DFT results

Boltzmann equation in r2SCAN+rVV10 run on SiTeS in P21/c (remark: relaxed again to an a axis 8% shorter than its try's) finished: wave-like tunneling fraction of the lattice thermal conductivity at 300 K from the Boltzmann transport equation with r2SCAN = 3.00 %, mean relative phonon linewidth at 300 K (r2SCAN) = 1.3 %
r2SCAN run on triclinic ZrHf3O(010) surface in P-1, no. 2 finished: surface energy per unit area = 2.03 J/m2
G₀W₀@r2SCAN run on monoclinic Ca8N5 in C2/m, no. 12, start: r²SCAN finished: excited-electron lifetime at 2 eV from one-shot GW = 3.0 fs, electron IMFP at 2 eV (G0W0) = 0.5 nm, hot-hole lifetime at 2 eV (G0W0) = 1.6 fs, G0W0 hole inelastic mean free path at 2 eV = 0.261 nm, electron IMFP at 5 eV (G0W0) = 0.3 nm
r2SCAN run on Zn3TeO6 in C2/c finished: mean atomic volume = 11.3 Å³ per atom; vs expt.: volume 11.32 Å³/atom (293 K, diffraction)